Calculated properties

Q: What does DFT-PBEsol give for Cs2SnBrI5 [I4mm]?
A: The atomic volume is 41.8 A^3/atom.

When TaAl3 (I4/mmm) is measured, the volume is 15.75 Å³/atom (293 K, diffraction).
Task: estimate the DFT (LDA) result for D022 tantalum trialuminide.
Answer: atomic volume 15.2 A^3/atom

Q: What does DFT-PBEsol give for tetragonal TaTiC2 [P4/mmm]?
A: The atomic volume is 10.5 A^3/atom.

Task: estimate the DFT-PBE result for monoclinic In5AlN3As3 [Cm] (+0.75% uniaxial strain along [010]).
Answer: atomic volume 20.8 A^3/atom

Q: What does SevenNet-0 (machine-learned potential) give for rhombohedral RuNi [R-3m] (+2% biaxial strain in the (0001) plane)?
A: The atomic volume is 12.9 A^3/atom.

As measured, unstrained BaTiO3 (P4mm) has a volume of 12.85 Å³/atom (diffraction).
Task: estimate the vdW-DF-C09 result for tetragonal perovskite barium titanate (-2% uniaxial strain along [001]).
Answer: atomic volume 12.6 A^3/atom

Q: What does CHGNet 0.3.0 (machine-learned potential) give for Mo2O3S3 [C2/m] (at 5 GPa)?
A: The atomic volume is 18.8 A^3/atom.

Measurements on unstrained NbC (Fm-3m) find a volume of 11.16 Å³/atom (diffraction).
Q: What does DFT-PBE give for NbC [F-43m] (+1.5% uniaxial strain along [111])?
A: The atomic volume is 14.1 A^3/atom.

Task: estimate the DFT-PBEsol result for tetragonal Ba2PbSnO6 [P4/mmm] (-1% biaxial strain in the (001) plane).
Answer: atomic volume 14.6 A^3/atom

Experiment gives unstrained CdS (F-43m) a volume of 24.81 Å³/atom (diffraction).
Q: What does DFT (LDA) give for hexagonal cadmium sulfide [P63mc] (+0.5% biaxial strain in the (10-10) plane)?
A: The atomic volume is 24.5 A^3/atom.

As measured, KCl (Fm-3m) has a volume of 31.15 Å³/atom (diffraction).
Q: What does SevenNet-0+D3(BJ) (machine-learned potential) give for sylvite (potassium chloride)?
A: The atomic volume is 30.8 A^3/atom.

Q: What does SevenNet-l3i5 (machine-learned potential) give for trigonal AuCu5Sn6 [P-3m1] (at 4 GPa)?
A: The atomic volume is 19.1 A^3/atom.

Experimentally, unstrained HgIn (R-3m) has a volume of 24.34 Å³/atom (diffraction).
Q: What does r2SCAN+SOC give for rhombohedral HgIn [R-3m] (-2.4% biaxial strain in the (0001) plane)?
A: The atomic volume is 24.5 A^3/atom.

Q: What does DFT-PBEsol give for rhombohedral PbRuAs2 [R3m] (at 4 GPa)?
A: The atomic volume is 23.6 A^3/atom.

Task: estimate the DFT-PBEsol result for Bi2FeAlO6 [R3] (remark: not the ground state).
Answer: atomic volume 11.8 A^3/atom

When Sr2Fe2OS2F2 (I4/mmm) is measured, the volume is 16.32 Å³/atom (293 K, diffraction).
Q: What does PET-OMat-S (machine-learned potential) give for tetragonal Sr2Fe2OS2F2 [I4/mmm]?
A: The atomic volume is 17.1 A^3/atom.

Experimentally, LiBiF4 (I41/a) has a volume of 13.25 Å³/atom (diffraction).
Task: estimate the DFT (LDA) result for rhombohedral LiBiF4 [R-3m].
Answer: atomic volume 12.8 A^3/atom

Q: What does DFT-PBEsol give for monoclinic CoPtNi2Si4 [Pm] (+1% uniaxial strain along [001])?
A: The atomic volume is 12.5 A^3/atom.

Task: estimate the SevenNet-l3i5 (machine-learned potential) result for hexagonal MoRu3 [P63/mmc].
Answer: atomic volume 14.4 A^3/atom

Task: estimate the MACE-MPA-0 (machine-learned potential) result for rhombohedral Be3CdS2Te2 [R3m].
Answer: atomic volume 21.7 A^3/atom

Q: What does r2SCAN+D3(BJ) give for monoclinic HfZr2TiSe8 [P2/m] (-0.5% biaxial strain in the (100) plane)?
A: The atomic volume is 24.3 A^3/atom.

Task: estimate the MACE-MPA-0 (machine-learned potential) result for GeZn6O7 [C2/m].
Answer: atomic volume 10.7 A^3/atom

In experiments on CrO2 (P42/mnm), the volume is 9.50 Å³/atom (diffraction).
Q: What does MACE-MPA-0 (machine-learned potential) give for fluorite-type chromium dioxide [Fm-3m]?
A: The atomic volume is 9.6 A^3/atom.

Measurements on unstrained Al2Cu (I4/mcm) find a volume of 14.96 Å³/atom (diffraction).
Task: estimate the PET-OMat-S (machine-learned potential) result for fluorite-type Al2Cu [Fm-3m] (-3% biaxial strain in the (001) plane).
Answer: atomic volume 15.6 A^3/atom